Calculated properties

DFT (LDA) predicts that FeS3SeW (P3m1) (at a pressure of 1.5 GPa) has a net moment of 0.27 μB per atom.

SCAN predicts that bcc Tl has a density of states within about 0.2 eV of the Fermi level of 0.452 states/eV per atom, a mean Fermi velocity of 12.65 10⁵ m/s and an energy relative to the hcp structure of 6.92 meV/atom.

rev-vdW-DF2 gives Ni3S2 (R32) (+3% biaxial strain in the (0001) plane, other dimensions held) a density of states within about 0.2 eV of the Fermi level of 0.450 states/eV per atom, an energy relative to the unstrained cell of 21.96 meV/atom and a mean in-plane stress, positive in tension of 8.387 GPa.

DFT-PBEsol predicts that CoFe3MnNi3 (P-4m2) (using the MnCoPt3Ni3 cell parameters) (remark: doubtful) has a net moment of 1.87 μB per atom.

DFT-PBE predicts that fluorite-type CuAl2 (Fm-3m) has an elastic constant C44 of 61.24 GPa, a Poisson's ratio (Hill average) of 0.262, a longitudinal speed of sound in a polycrystal of 6.436 km/s, a transverse speed of sound in a polycrystal of 3.657 km/s and an elastic Debye temperature of 478.3 K. In experiments on CuAl2 (I4/mcm), the Poisson's ratio is 0.34 (4.2 K, ultrasonic pulse-echo) and the Debye temperature is 402 K (single crystal, from elastic constants, pulse-echo-overlap elastic constants at 4.2 K).

MACE-MPA-0 (machine-learned potential) gives LiCdPO4 (I-4) a shear modulus (Hill average) of 22.01 GPa, a Young's modulus (Hill average) of 58.30 GPa, an elastic constant C11 of 85.75 GPa, an elastic constant C12 of 38.78 GPa, an elastic constant C13 of 45.96 GPa and an elastic constant C33 of 66.67 GPa.

DFT-PBEsol gives AsNb5P5Ta (Cm) an energy of formation of -1.03 eV per atom.

DFT-PBE predicts that Mn5Pt2Re (P4/mmm) ((001) in-plane biaxial strain of +3%) has a strain normal to the (001) plane of -1.476 %.